Compound	Space group	Case	Functional	Remark	Result	lab value
Ba2SrTi3O9	No. 38	(001) in-plane biaxial strain of +0.8%	PET-OMAD-S (machine-learned potential)	-	energy relative to the unstrained cell 1.652 meV/atom; mean in-plane stress, positive in tension 2.624 GPa	-
MoWS4	No. 187	-	PBE0	-	calculated band gap 2.09 eV	MoWS4 (alloy, P63/mmc): band gap 1.4 eV (photoluminescence at ambient conditions)
AgAl	Fd-3m	-	PET-OMat-S (machine-learned potential)	-	volume 17.3 Å³/atom	AgAl (R-3m): volume 17.18 Å³/atom (diffraction)
hexagonal-diamond Ge	-	(10-10) in-plane biaxial strain of +2.4%	GGA-PBEsol	-	lowest optical phonon at the zone centre (negative if imaginary) 53.36 cm⁻¹	-
Mn3Fe4AgO12	No. 12	-	PBE+U	-	lattice constant a 10.63 Å; lattice constant b 7.505 Å; lattice constant c 7.491 Å; β of the conventional cell 134.6 °	-
WMo	No. 65	(100) in-plane biaxial strain of +0.8%	GGA-PBEsol	-	lattice constant a 3.127 Å; lattice constant b 4.483 Å; lattice constant c 4.479 Å; density 14.80 g/cm³; mean distance to the nearest neighbour 2.731 Å; shortest distance from Mo to its first shell of neighbours 2.731 Å	-
YCu4Al8	No. 139	+2% equibiaxial strain in (100), other strain components zero	SevenNet-l3i5 (machine-learned potential)	-	energy relative to the unstrained cell 8.584 meV/atom; mean in-plane stress, positive in tension 4.292 GPa	-
Zr2NbRu3Si3	Amm2	-	GGA-PBE	doubtful: it includes the strain energy of another functional's geometry	formation energy -0.82 eV/atom	-